{"compound": "Co2CuAuIn3Al3", "space_group": "Pm", "method": "LAK", "remark": "doubtful: it includes the strain energy of another functional's geometry", "formation enthalpy [eV/atom]": -0.02}
{"compound": "rhombohedral BeGePAs", "space_group": "R3m, #160", "method": "PET-OMat-S (machine-learned potential)", "formation enthalpy [eV/atom]": -0.15}
{"compound": "tetragonal KO4Br", "space_group": "I41/a, #88", "observed": "KO4Br (Pnma): formation enthalpy = -68.8 kcal/mol, or -0.4972 eV/atom (298 K)", "method": "RPBE", "remark": "doubtful: it includes the strain energy of another functional's geometry", "formation enthalpy [eV/atom]": -0.14}
{"compound": "trigonal WSeTe", "space_group": "P-3m1, #164", "system": "nanosheet, 1 layer", "method": "r²SCAN+D3(BJ)", "formation enthalpy [eV/atom]": -0.22}
{"compound": "monoclinic Ge2BiSb3Te8", "space_group": "Pm, #6", "system": "nanosheet, 1 layer", "method": "rSCAN", "remark": "doubtful: it includes the strain energy of another functional's geometry", "formation enthalpy [eV/atom]": -0.10}
{"compound": "Sr4TeSe3", "space_group": "Pm-3m", "method": "rSCAN", "remark": "doubtful: it includes the strain energy of another functional's geometry", "formation enthalpy [eV/atom]": -2.23}
{"compound": "W2Se3Te", "space_group": "Pmn21", "system": "sheet, 1 layer", "method": "DFT (r2SCAN)", "remark": "doubtful: it includes the strain energy of another functional's geometry", "formation enthalpy [eV/atom]": -0.46}
{"compound": "monoclinic Li2GeSe2S", "space_group": "Cc, #9", "method": "PET-MAD-S 1.6 (machine-learned potential)", "formation enthalpy [eV/atom]": -0.94}
{"compound": "Hf5Nb3C8", "space_group": "P4/mmm", "method": "DFT-PBE", "remark": "doubtful: it includes the strain energy of another functional's geometry", "formation enthalpy [eV/atom]": -0.84}
{"compound": "rhombohedral YSc3In3N7", "space_group": "R3m, #160", "method": "PET-OMat-S (machine-learned potential)", "formation enthalpy [eV/atom]": -0.96}
{"compound": "pyrite-type platinum diantimonide", "space_group": "Pa-3, #205", "observed": "formation enthalpy = -161 kJ/mol (at 298 K, by direct synthesis calorimetry)", "method": "MACE-MPA-0 (machine-learned potential)", "formation enthalpy [eV/atom]": -0.47}
{"compound": "orthorhombic CuInSTe", "space_group": "I212121, #24", "method": "DFT (r2SCAN)", "remark": "doubtful: it includes the strain energy of another functional's geometry", "formation enthalpy [eV/atom]": -0.47}
{"compound": "monoclinic In2GaAlSbAs3", "space_group": "Cm, #8", "method": "DFT-PBE", "formation enthalpy [eV/atom]": -0.22}
{"compound": "monoclinic Bi2Sb2SeTe5", "space_group": "Pm, #6", "method": "r²SCAN+D3(BJ)", "formation enthalpy [eV/atom]": -0.22}
{"compound": "cubic ReSTe", "space_group": "F-43m, #216", "method": "DFT-PBE", "formation enthalpy [eV/atom]": -0.37}
{"compound": "orthorhombic In5P2As3", "space_group": "Imm2, #44", "method": "LAK", "remark": "doubtful: it includes the strain energy of another functional's geometry", "formation enthalpy [eV/atom]": -0.44}
{"compound": "TaNbO3", "space_group": "Cm", "method": "DFT-PBEsol", "formation enthalpy [eV/atom]": -2.37}
{"compound": "RhSb2Se8", "space_group": "P-1", "method": "PET-OMAD-S (machine-learned potential)", "formation enthalpy [eV/atom]": -0.15}
{"compound": "CoNiCuSn", "space_group": "P21/m", "method": "MACE-MPA-0 (machine-learned potential)", "formation enthalpy [eV/atom]": -0.01}
{"compound": "tetragonal Co2NiPtSi8", "space_group": "I4/mmm, #139", "method": "PET-OMat-S (machine-learned potential)", "formation enthalpy [eV/atom]": -0.44}
{"compound": "Sn2GeSi", "space_group": "P3m1", "method": "PET-OMat-S (machine-learned potential)", "formation enthalpy [eV/atom]": 0.19}
{"compound": "ZrSnS4", "space_group": "C2/m", "system": "sheet, 1 layer", "method": "PET-OMat-S (machine-learned potential)", "remark": "doubtful: it includes the strain energy of another functional's geometry", "formation enthalpy [eV/atom]": -0.91}
{"compound": "monoclinic ZnPTe3", "space_group": "C2/m, #12", "method": "PET-OMat-S+D3(BJ) (machine-learned potential)", "formation enthalpy [eV/atom]": -0.02}
{"compound": "orthorhombic cesium tetrabromoaluminate", "space_group": "Pnma, #62", "method": "PET-OMAD-S+D3(BJ) (machine-learned potential)", "formation enthalpy [eV/atom]": -1.67}